First-principles data

crystal; space group; system; method; remark; result; experimental value
Y8CoAg2; C2/m; ε_[001] = +0.75%, uniaxial; r2SCAN meta-GGA; -; "density of states within about 0.4 eV of the Fermi energy 0.870 states/eV per atom; energy relative to the unstrained structure 0.261 meV per atom; stress along the uniaxial loading direction (positive for tension) 0.434 GPa"; -
Cu4CdHgI8; Amm2; -; HSE06 hybrid DFT; -; computed E_g 2.06 eV; -
ordered W1.5Mo1.5Pt; P-4m2; biaxially strained by +2.4% in the (001) plane; r2SCAN meta-GGA; -; V/N 15.8 Å3/atom; -
Ir4Bi4TeS3; R3; -; HSE06 hybrid DFT; -; ΔH_f -0.37 eV per atom; -
C8H18N2Te4; C2/m; +0.75% biaxial strain in the (100) plane; rVV10; doubtful: the cell isn't fully relaxed; computed E_g 0.48 eV; -
Nb2TaMo6; C2/m; -; GAM; -; density of states within about 0.2 eV of the Fermi energy 0.485 states/eV per atom; -
Sn2H2Cl4; P21/c; biaxially strained by +2% in the (001) plane, cell otherwise fixed; rVV10; -; computed minimum direct band gap 2.826 eV; -
Rb2CaMn2Te4; C2/m; -; r2SCAN meta-GGA; -; ΔH_f -1.20 eV per atom; -
Rb2MoOCl5; I4mm; biaxially strained by +2% in the (110) plane; DFT-LDA; -; maximum spin magnetic moment on a single atom 0.765 μ_B; -
Sc4Sb2GeP; P-3m1; -; r2SCAN meta-GGA; -; ΔH_f -1.15 eV per atom; -
RhAuCd2In2; P4/mmm; -; r2SCAN meta-GGA; -; ΔH_f -0.24 eV per atom; -
BeZn4Se5; I-4; cell parameters taken from BeCd4Se5; HSE06 hybrid DFT; -; computed E_g 1.97 eV; -
NaMg5; P6/mmm; cell parameters taken from SrMg5; DFT (PBEsol); -; compression modulus 24 GPa; -
rutile GeO2; P42/mnm; -; GLLB-SC; -; electron effective mass m* 0.27 m_0; -
anorpiment (As2S3); -; under an applied pressure of 0.5 GPa; PBEsol+D3(BJ); doubtful: it relaxed to a cell whose proportions differ from the given one's by over 8%; electron effective mass m* 0.43 m_0; -
AuInGa4Se8; P-42m; -; r2SCAN meta-GGA; -; V/N 25.5 Å3/atom; -
K2SnHfSe4; P2/m; P2/m order with 46% unlike pairs; r2SCAN meta-GGA; -; V/N 28.2 Å3/atom; -
C16H4Cl4N4; P-1; -; HSE06+D3(BJ); -; "computed minimum direct band gap 2.357 eV; directionally averaged hole effective mass (harmonic mean) 1.271 m_0"; -
MnZnF4; P-1; -; SOGGA11; "not the ground state; doubtful: it includes the strain energy of another functional's geometry"; ΔH_f -1.98 eV per atom; -
alpha-SnSe; Pnma; ε_[001] = -1.5%, uniaxial; r2SCAN+rVV10; doubtful; electron effective mass m* 0.20 m_0; -
SrB6; Pm-3m; uniaxially strained by -2.25% along [110], zero transverse strain; PET-OMat-S (machine-learned potential); without LO-TO splitting; maximum zone-center phonon frequency (no LO-TO splitting) 1229 cm-1; -
Sc6O; P-31m; biaxially strained by -2.4% in the (0001) plane; MS1; -; V/N 20.6 Å3/atom; -
Sr3As2; Immm; -; optB86b-vdW; doubtful: it includes the strain energy of another functional's geometry; ΔH_f -1.04 eV per atom; Sr3As2 (phase not stated): formation enthalpy -147.3 kcal/mol (298 K)
CBr3F3Si; C2/m; -; rVV10; -; ΔH_f -1.33 eV per atom; -
VSn4S8Se2; P3m1; -; r2SCAN meta-GGA; -; "density of states within about 0.4 eV of the Fermi energy 0.183 states/eV per atom; spin polarization around the Fermi energy 67.38 %; maximum spin magnetic moment on a single atom 1.424 μ_B"; -
dolomite CaMgC2O6; R-3; ε_[11-20] = +0.8%, uniaxial; DFT (PBEsol); -; "energy relative to the unstrained structure 0.301 meV per atom; stress along the uniaxial loading direction (positive for tension) 1.115 GPa"; -
pyrochlore Ca2Ta2O7; -; ε_[111] = -0.8%, uniaxial; HSE06 hybrid DFT; -; V/N 12.9 Å3/atom; unstrained Ca2Ta2O7 (Fd-3m): volume 12.67 Å³/atom (diffraction)
NaAgSe; Cmme; -; r2SCAN meta-GGA; -; directionally averaged hole effective mass (harmonic mean) 1.057 m_0; -
vacancy-ordered double perovskite Cs2HfBr6; Fm-3m; on the lattice of Cs2PoBr6; DD-PBE0; -; computed minimum direct band gap 5.868 eV; -
PbZn6Te7; R3m; on the lattice of CdZn6Te7; HSE06 hybrid DFT; -; computed E_g 1.27 eV; -
Pd2Ge; P4/nmm; biaxially strained by -2.4% in the (001) plane; SG4; -; V/N 14.7 Å3/atom; -
TiIrCu4; F-43m; +2.4% biaxial strain in the (001) plane; HSE06 hybrid DFT; -; "density of states within about 0.2 eV of the Fermi energy 0.646 states/eV per atom; energy relative to the unstrained structure 13.21 meV per atom; direction-averaged in-plane stress σ_ip (positive for tension) 6.539 GPa"; -